[SevenNet-0 (machine-learned potential)] Nb₄P₄Se₃S (C2, monoclinic): V/N = 17.9 Å³/atom
[PET-MAD-S 1.6+D3(BJ) (machine-learned potential)] Ga₅As₄Sb (R3m, rhombohedral): V/N = 23.6 Å³/atom
[PBE] Hf₂ZrCN₂ (P3̄m1, trigonal): V/N = 12.2 Å³/atom
[optB86b-vdW] LiGaSi (F-43m): V/N = 16.7 Å³/atom; vs expt.: volume = 18.83 Å³/atom (diffraction)
[PBE] cubic SrHfO₃: V/N = 14.4 Å³/atom
[PBE] hexagonal diamond Si (P63/mmc): V/N = 20.5 Å³/atom; vs expt.: Si (Fd-3m): volume = 20.02 Å³/atom (298 K, diffraction)
[PBE] SnGeSi₂O₈ (Immm, orthorhombic): V/N = 9.6 Å³/atom
[r2SCAN] SnPb₅O₈ (P4₂2₁2, tetragonal): V/N = 18.2 Å³/atom
[PET-MAD-S 1.6+D3(BJ) (machine-learned potential)] ZrSn₃S₈ (P3̄m1, trigonal): V/N = 23.0 Å³/atom
[MACE-MPA-0+D3(BJ) (machine-learned potential)] MgCdZnO₃ (P3m1, trigonal): V/N = 13.4 Å³/atom
[PBEsol] C49 TiSi2 (Cmcm): V/N = 14.0 Å³/atom; vs expt.: TiSi2 (Fddd): volume = 14.14 Å³/atom (diffraction)
[PET-OMat-S (machine-learned potential)] SnGeSi₈C₁₀ (C222, orthorhombic): V/N = 11.2 Å³/atom